Calculated properties

1. BaMnSn$_{2}$ in I4/mmm: PBEsol formation enthalpy -0.2 eV atom⁻¹
2. delafossite AgTaN$_{2}$, +1% (11$\bar{2}$0) biaxial strain: PBE volume per atom 14 Å^3/atom
3. W3MoTe8 in Pm, +2% biaxial strain in the (001) plane: PBEsol DOS within ~0.4 eV of E$_{F}$ 0.331 states/eV per atom
4. DyMnZn$_{3}$ in Cmcm: PBE volume per atom 18 Å^3/atom
5. zinc-blende cadmium sulfide: PBE calculated E$_{g}$^dir 1.042 eV [experiment: band gap = 2.42 eV (sphalerite, 298 K)]
6. LiAlPtSn in F-43m, on the lattice of LiMgPtSn: MACE-MPA-0 (machine-learned potential) B$_{0}$ 76 GPa
7. Zn$_{3}$STe$_{2}$ in Cm, +3% (010) biaxial strain: PET-OMat-S (machine-learned potential) volume per atom 27 Å^3/atom
8. CdCl$_{2}$ (cadmium chloride) in R$\bar{3}$m: PBE+D3 volume per atom 25 Å^3/atom [experiment: volume = 24.94 Å³/atom (diffraction)]
9. In$_{2}$SiF$_{6}$ in Fm$\bar{3}$m: SevenNet-0 (machine-learned potential) longitudinal wave velocity of the polycrystalline aggregate 2.498 km/s, v$_{t}$ (polycrystal) 0.816 km/s, Debye temperature from elastic constants 105.9 K
10. CdMnTe$_{2}$ in P3m1: r2SCAN+rVV10 (remark: not the ground state) net magnetic moment μ 1.2 μB per atom
11. SnPtSSe$_{3}$ in P3m1: PBE+D3(BJ) (remark: doubtful: it relaxed to a cell whose proportions differ from the given one's by over 8%) volume per atom 22 Å^3/atom
12. GaB$_{5}$N$_{3}$P$_{3}$ in Amm2, pressurized to 0.5 GPa: PBE+D3(BJ) calculated bandgap energy 0.0 eV
13. IrPd$_{2}$NiSi$_{4}$ in Pm: PET-OMat-S (machine-learned potential) volume per atom 14 Å^3/atom
14. Cu$_{2}$Zn$_{3}$O$_{5}$ in R3m, same cell size and shape as Cd$_{2}$Zn$_{3}$O$_{5}$: LDA net magnetic moment μ 0.0 μB per atom
15. CaTiO2Se in Pmm2: HSE03 calculated bandgap energy 2.4 eV
16. MgHgHF3 in Cmcm: HSE03 calculated bandgap energy 4.2 eV